Computed values

- TiCl₃ [C2/c], isolated sheet, 1 layer: r2SCAN+D3(BJ) ionization potential 5.68 eV
- Ta₂ZrN₄ [Cmcm], neutral Ta-on-Zr antisite defect, 42-atom cell: r2SCAN+SOC density of states within about 0.4 eV of the Fermi level 0.297 states/eV per atom
- ZnO [R3m], neutral Zn monovacancy (site 2 of 3), 24-atom cell: DFT (r2SCAN) net spin moment of the cell 1.947 μB, largest spin moment on one atom 0.395 μB
- CuIrO₄ [I4₁md], (1 1 0) facet, 4.4 Å film: hybrid DFT (HSE06) calculated band gap 0.00 eV
- SnOs₂W [P4/mmm]: DFT (PBEsol) volume 15.8 Å³ per atom
- SnGeSi4N8 [Pm]: PBEsol+D3 formation energy -0.91 eV per atom
- ordered Sc₂Si₁.₅Ge₀.₅O₇ [R3̄m]: OFR2 (remark: doubtful: it includes the strain energy of another functional's geometry) energy of mixing from Sc2Si2O7 and Sc2Ge2O7 in the Fd-3m structure 1.824 meV/atom
- A15 AuTa₃, Cu substituting for Ta, 1 in 24: SevenNet-l3i5 (machine-learned potential) substitution energy 0.89 eV
- Sn₂SrRb₂Se₄ [C2/m], (0 1 0) facet, 8.4 Å film: HISS calculated band gap 2.06 eV
- PbCsCO₃F [P6̄m2], Si substituting for C, 1 in 6: hybrid DFT (HSE06) (remark: doubtful: the cell's symmetry or starting geometry may have kept it from a lower structure) calculated widest gap near the Fermi level 4.832 eV, calculated gap between filled and empty levels 4.832 eV [measured: undoped PbCsCO3F (P-6m2): band gap 4.1 eV (experimental value quoted from Tran et al. 2014)]
- Zn₂AuLaSi [Imm2]: r2SCAN+SOC calculated band gap 0.00 eV
- Y3CuO [Cmcm], (100) surface, 3.6 Å film: DFT (r2SCAN) mean distance to the nearest neighbour 2.378 Å, distance between the film's outermost nuclei 2.521 Å, shortest distance between two atoms 2.188 Å
- Al₄NiRh₂Ir [R3̄m], (101̄0) facet, 3.6 Å film: HISS density of states within about 0.2 eV of the Fermi level 0.228 states/eV per atom
- Ga₃PAs₂ [Cmc2₁], (1 1 0) facet, 11.6 Å film: hybrid DFT (HSE06) calculated band gap 1.93 eV
- NiCu₂AsS₄ [I4̄2m], (1 0 0) facet, 10.4 Å film: HISS (remark: doubtful: it includes the strain energy of another functional's geometry) surface energy 0.25 J/m²
- AlIn₂N₃ [P3̄m1]: r2SCAN+D3(BJ) calculated band gap 1.74 eV
- Co₆NbTi₅ [Immm]: DFT (PBEsol) bulk modulus 200 GPa
- Al₂CO [I4̄2d]: GAM hole mass (harmonic mean over directions) 1.454 m_e, shear modulus (Hill average) 86.57 GPa, Young's modulus (Hill average) 216.4 GPa, elastic constant C11 192.9 GPa, elastic constant C12 126.5 GPa
- PtRbCsC₂ [P3m1], (112̄0) facet, 8.2 Å film: hybrid DFT (HSE06) ionization potential 2.63 eV
- Ni2AuAgPb4 [P2/m]: DFT (PBEsol) volume 21.2 Å³ per atom
- AlScO₃ perovskite, P substituting for Al, 1 in 8: DFT (PBEsol) substitution energy 6.67 eV
- AlCu₃Ca₂Ge₄ [P4̄m2], neutral O in an interstitial position, 30-atom cell: mBEEF density of states within about 0.4 eV of the Fermi level 0.285 states/eV per atom
- Ni2FeTaO6 [R3], S substituting for O (site 1 of 2), 1 in 24: DFT (r2SCAN) net spin moment of the cell 20 μB, largest spin moment on one atom 3.954 μB
- orthorhombic PtSi [Pnma], Cu substituting for Pt, 6.25% Cu: hybrid DFT (HSE06) density of states within about 0.4 eV of the Fermi level 0.209 states/eV per atom
- Cu₅AuPt₂ [I4/mmm]: r2SCAN+SOC density of states within about 0.4 eV of the Fermi level 0.413 states/eV per atom
- PtCoF₆ [R3̄], (101̄0) facet, 4.3 Å film: DFT (r2SCAN) surface energy 0.68 J/m²
- SnAgY₂ [P4/mmm], Cu substituting for Ag, 1 in 8: r2SCAN+rVV10 substitution energy 0.18 eV
- PdNi₃Si₄ [I4mm]: DFT (r2SCAN) formation energy -0.38 eV per atom
- AlGa₂Ni₄Y [R3̄m], (112̄0) facet, 10.0 Å film: DFT (r2SCAN) density of states within about 0.2 eV of the Fermi level 0.551 states/eV per atom
- Sn₂SrTe₃ [C2/m], (0 1 0) facet, 20.5 Å film: DFT-LDA ionization potential 5.05 eV
- Fe₃Ti₂Zr [P4/mmm]: EAM (force field) shear modulus (Hill average) 54.37 GPa, Young's modulus (Hill average) 144.4 GPa, elastic constant C11 180.1 GPa, elastic constant C12 123.3 GPa, elastic constant C13 122.5 GPa, elastic constant C33 163.5 GPa
- HgZr [P4/mmm], Ta substituting for Zr, 1 in 16: r2SCAN+rVV10 density of states within about 0.4 eV of the Fermi level 0.861 states/eV per atom